DFT results

## Mg2CdSe2Te (space group Cmc21)
TASK results
mean electron effective mass: 0.26 electron masses

## Hg₃Zn₅S₅Se₃ (space group P3m1, trigonal), under biaxial strain of -2.4% in the (0001) plane
r²SCAN results
strain normal to the (0001) plane: 1.730 %

## Cd₄SSe₂Te (space group P-4m2, tetragonal), under 2 GPa pressure
WC results
theoretical smallest direct gap: 0.602 eV

## NaO3 (space group P21)
vdW-DF-C09 results
density of states within about 0.2 eV of the Fermi level: 1.132 states/eV per atom

## AgAlS₂ (space group P3m1, trigonal), under biaxial strain of -2.4% in the (11-20) plane
HSE12 results
theoretical smallest direct gap: 3.452 eV
lab value: unstrained AgAlS2 (I-42d): band gap = 3.13 eV (single crystal, room-temperature gap)

## ZrTiNi₂Ge₄ (space group P4mm, tetragonal)
SCAN+rVV10 results
remark: doubtful: it includes the strain energy of another functional's geometry
formation energy: -0.61 eV per atom

## Ti6Se5O (space group P-62m)
BEEF-vdW results
volume: 16.2 Å³ per atom

## ScAl₂N₃ (space group P-6m2, hexagonal), +0.75% uniaxial strain parallel to [1-100]
DSH results
theoretical smallest direct gap: 4.036 eV

## Ag₂GeTe₂S (space group Cmc2₁, orthorhombic)
LDA results
remark: doubtful: it includes the strain energy of another functional's geometry
formation energy: -0.02 eV per atom

## BaSr₂In₃Sn₃H₃ (space group R3, rhombohedral)
PBEsol results
remark: doubtful
mean electronic relative permittivity: 18.34
long-wavelength refractive index (mean over directions): 4.282

## half-Heusler HfIrSb (space group F-43m)
PBEsol results
hole mass (harmonic mean over directions): 0.283 m_e
shear modulus (Hill average): 75.49 GPa
Young's modulus (Hill average): 197.1 GPa
elastic constant C11: 261.5 GPa
elastic constant C12: 122.9 GPa
elastic constant C44: 79.92 GPa

## SiO₂ (space group C2, monoclinic), -2.4% biaxial strain parallel to (010), zero out-of-plane strain
non-SCC DFTB (tight binding) results
energy relative to the unstrained cell: 4.755 meV/atom
mean in-plane stress, positive in tension: -2.188 GPa